Computed values

formula	space group	system	measured	method	remark	result
monoclinic OSY	Cm	-	-	GGA-PBEsol	-	calculated min. direct gap 2.396 eV
cubic Nb-Fe-Co compound NbFe₄Co	F4̄3m	-	-	r²SCAN	-	magnetic moment 1.66 μB per atom
trigonal C₂GePb	P3m1	-	-	PET-OMat-S (machine-learned potential)	without LO-TO splitting	highest phonon wavenumber at q = 0 (without LO–TO splitting) 991 cm⁻¹
h-ZrRuP	P-62m	+0.5% biaxial strain in the (11-20) plane	-	r²SCAN	-	perpendicular strain ε⊥ along the (112̄0) normal -0.431 %
cubic Li-Ti-Pt-Ga compound LiTiPtGa	F4̄3m	on the lattice of LiZrPtGa	-	r²SCAN	-	mh* (harmonic average over directions) 0.982 m_e; median of the optical transition energies 2.462 eV
orthorhombic C₈O₄Se₂	Pca2₁	-	-	r2SCAN+D3(BJ)	-	D_calc 2.514 g/cm3; mean nearest-neighbour distance 1.345 angstrom; lattice parameter a 14.30 angstrom; unit-cell edge length b 6.144 angstrom; c-axis lattice parameter 9.564 angstrom; mean distance between the selenium site and the 2 closest atoms 1.868 angstrom
orthorhombic La-Mn-Al compound LaMnAl₄	Pmma	-	-	GGA-PBEsol	-	volume 18.3 Å3/atom
tetragonal As₂BaMn₂O	P4/mmm	spins up-up-down	-	AM05	-	near-Fermi-level density of states (DOS, window half-width ≈ 0.4 eV) 0.596 states/eV per atom; spin polarization ratio near the Fermi energy -9.06 %; highest spin moment of any atom 2.756 Bohr magnetons; relative total energy (ferromagnetic start = 0) 14.53 meV per Mn atom
tetragonal lanthanum cobalt germanide LaCoGe	P4/nmm	spins alternating (100) planes	-	HSE	-	calculated band gap 0.00 eV
orthorhombic cesium rubidium lithium bromide CsRbLi₂Br₄	Imm2	+1.2% shear strain between [100] and [010]	-	vdW-DF-C09	-	energy relative to the unstrained structure 0.058 meV/atom; shearing stress 0.051 GPa
bcc Pt	-	-	Pt (Fm-3m): volume 15.09 Å³/atom (diffraction)	AM05	-	volume 15.1 Å3/atom
orthorhombic Al₂Fe₂Ir₂MnTi	Fmm2	-	-	r²SCAN	doubtful: it includes the strain energy of another functional's geometry	enthalpy of formation -0.54 eV atom⁻¹
B2 LuZn	Pm-3m	-0.8% biaxial strain in the (001) plane	unstrained LuZn (Pm-3m): volume 21.27 Å³/atom (diffraction)	CHGNet 0.3.0 (machine-learned potential)	-	volume 21.4 Å3/atom
rock-salt SSn	-	-	a = 5.8 Å (diffraction); SSn (Pnma): density 5.08 g/cm³ (288 to 298 K)	GGA-PBEsol	-	D_calc 5.293 g/cm3; mean nearest-neighbour distance 2.870 angstrom; lattice parameter a 5.741 angstrom; minimum pair distance r_min around Sn sites 2.870 angstrom
monoclinic O₃SbSr	C2/m	-	-	GGA-PBEsol	-	enthalpy of formation -2.15 eV atom⁻¹
cubic Fe-Mn-Ni compound Fe₂MnNi	Fm3̄m	on the lattice of Fe2MnPt	-	r²SCAN	-	near-Fermi-level density of states (DOS, window half-width ≈ 0.2 eV) 0.955 states/eV per atom; mean Fermi speed 3.067 10⁵ m/s; spin polarization ratio near the Fermi energy -67.88 %; highest spin moment of any atom 3.625 Bohr magnetons
rock-salt CNb	-	-0.8% biaxial strain in the (110) plane	unstrained CNb (NaCl type, Fm-3m): band gap 0 eV (a metal, no gap)	r²SCAN	-	calculated band gap 0.00 eV
orthorhombic MgNOSc	Pbcm	at 1.5 GPa	-	GGA-PBEsol	-	conduction-band effective mass 0.61 m_e
hexagonal AsHf₆MnP	P6̄	spins ferromagnetic	-	HSE	doubtful: it includes the strain energy of another functional's geometry	enthalpy of formation -0.57 eV atom⁻¹
tetragonal Se₂Sr₂Te	I4/mmm	-	-	HSE	-	calculated band gap 1.44 eV
tetragonal beryllium gallium telluride BeGa₂Te₄	I4̄	+2% biaxial strain in the (001) plane	-	r²SCAN	doubtful: the result may have an error that comes from the set-up or the analysis	mh* (harmonic average over directions) 0.303 m_e
orthorhombic ClGeH₃	Cmc2₁	at 2 GPa	-	HSE06+D3	-	volume 14.1 Å3/atom
monoclinic Fe-Pt-Ni compound Fe₃Pt₂Ni	C2/m	at 9 GPa	-	GGA-PBEsol	-	volume 12.2 Å3/atom
tetragonal chromium zirconium niobium nitride CrZrNbN₃	I4mm	-	-	GGA-PBEsol	-	volume 10.5 Å3/atom